We ran DFT (PBE) on CaRh2 in Fd-3m and found that its softest optical mode frequency at q = 0 (negative if unstable) is 90.04 cm⁻¹.

We ran DFT (PBE) on a two-dimensional structure of NbMoSe4 (in-plane εxx = εyy = +2.25%) and found that its electron work function is 5.55 eV.

When WGeSi2O8 in P3m1 is calculated with r2SCAN meta-GGA, the volume is 21.4 Å³/atom.

When ordered Hf0.75Ti0.25O2 in Amm2 is calculated with DFT (PBEsol), the calculated density is 9.336 g/cm3, the nearest-neighbor distance averaged over all atoms is 1.998 Å, the a-axis lattice constant is 3.512 Å, the lattice parameter b is 7.019 Å, the length of lattice vector c is 10.27 Å and the average Ti-site bond length (4 nearest neighbors) is 1.958 Å.

When ordered HfS1.5Se0.5 in P3m1 is calculated with PBE+SOC, the computed direct gap Eg,dir is 1.140 eV.

Measurements on unstrained Fe0.5Co0.5 (B2, Pm-3m) find an ordered moment of 3 μB (for Fe, ordered alloy, approximate value, polarised neutron diffraction). We ran WC on B2 CoFe (under uniaxial strain of +3% in the [111] direction, other dimensions fixed) and found that its average DOS within approximately ±0.2 eV of the Fermi level is 0.739 states/eV per atom, its average band velocity magnitude at EF is 3.764 10⁵ m/s, its spin polarization around the Fermi energy is -58.08 % and its largest on-site spin moment is 2.762 μB.

We ran EAM (force field) on TiTaNi2Al4 in Pmm2 (+2.25% shear strain between [001] and [010]) (remark: doubtful: it relaxed to a cell whose proportions differ from the given one's by over 8%) and found that its E(ε) − E(0) is 0.205 meV atom⁻¹ and its shear stress is 0.194 GPa.

When YTlO3 in R32 is calculated with SevenNet-0 (machine-learned potential), the incompressibility is 118 GPa.

When Mo3ReS8 in Imm2 (ε_[100] = -1.2%, uniaxial) is calculated with PBE+D3(BJ), the a-axis lattice constant is 3.096 Å, the lattice parameter b is 24.16 Å, the length of lattice vector c is 5.466 Å, the calculated density is 5.933 g/cm3, the nearest-neighbor distance averaged over all atoms is 2.389 Å and the shortest Mo nearest-neighbour distance is 2.391 Å.

When ZrSiC2 in P63mc is calculated with HSE06@PBE, the computed band gap is 1.61 eV.

When CuAu-ordered GaP0.5As0.5 (ε_[001] = -0.5%, uniaxial) is calculated with DFT (PBEsol), the a-axis lattice constant is 3.929 Å, the length of lattice vector c is 5.518 Å, the calculated density is 4.784 g/cm3, the nearest-neighbor distance averaged over all atoms is 2.386 Å, the shortest Ga nearest-neighbour distance is 2.372 Å and the maximum first-shell bond length around gallium is 2.430 Å.

When CuInSn2O6 in Pmm2 is calculated with DFT (PBEsol), the maximum first-shell bond length around tin is 2.103 Å.

We ran DFT (PBEsol) on TiSi (titanium monosilicide) in Cmmm and found that its maximum first-shell bond length around titanium is 2.796 Å.

When Al3Ta3N8 in Pm is calculated with r2SCAN meta-GGA, the conduction-band effective mass is 1.00 mₑ.

When Sr3NbRu2O9 in Cmmm is calculated with MACE-MPA-0 (machine-learned potential) (remark: without LO-TO splitting), the ω_max(Γ) is 694 cm⁻¹.

In experiments on NiGa (Pm-3m), the formation enthalpy is -91 kJ/mol (B2). We ran DFT-LDA on B2 NiGa in Pm-3m (remark: doubtful: it includes the strain energy of another functional's geometry) and found that its formation energy is -0.36 eV/atom.

In the lab, LaPb3 (Pm-3m) shows a volume of 29.52 Å³/atom (diffraction). When LaPb3 in Pm-3m is calculated with DFT-LDA, the volume is 28.2 Å³/atom.

We ran DFT (PBEsol) on ordered W0.5Mo0.5N in P-3m1 and found that its a-axis lattice constant is 2.829 Å, its length of lattice vector c is 5.689 Å, its calculated density is 12.96 g/cm3, its nearest-neighbor distance averaged over all atoms is 2.164 Å, its shortest W nearest-neighbour distance is 2.163 Å and its maximum first-shell bond length around tungsten is 2.163 Å.

When ordered Sn0.5Si0.5O2 in F-43m is calculated with PBE+D3, the conduction-band effective mass is 0.45 mₑ.

We ran DFT (PBE) on RbCu4S3 in P4/mmm (+5.4% shear, axes [110] and [001]) and found that its nearest-neighbor distance averaged over all atoms is 2.462 Å, its shortest Rb nearest-neighbour distance is 3.338 Å and its maximum first-shell bond length around rubidium is 3.950 Å.

We ran DFT (PBEsol) on Sb2Ti2O7 in Fd-3m (remark: without LO-TO splitting) and found that its ω_max(Γ) is 748 cm⁻¹.

When ZrMoSi4 in P2 (ε_[001] = -1.6%, uniaxial) is calculated with SevenNet-l3i5 (machine-learned potential), the E(ε) − E(0) is 1.840 meV atom⁻¹ and the axial stress under uniaxial loading (tensile positive) is -2.525 GPa.

When perovskite gadolinium scandate (ε_[010] = +0.8%, uniaxial) is calculated with DFT (PBEsol), the net spin moment is 1.40 μ_B/atom.

When SiCO4 in P21 (under biaxial strain of +2.4% in the (001) plane) is calculated with DFT (PBEsol), the E(ε) − E(0) is 4.246 meV atom⁻¹ and the mean in-plane normal stress in the tension-positive convention is 3.240 GPa.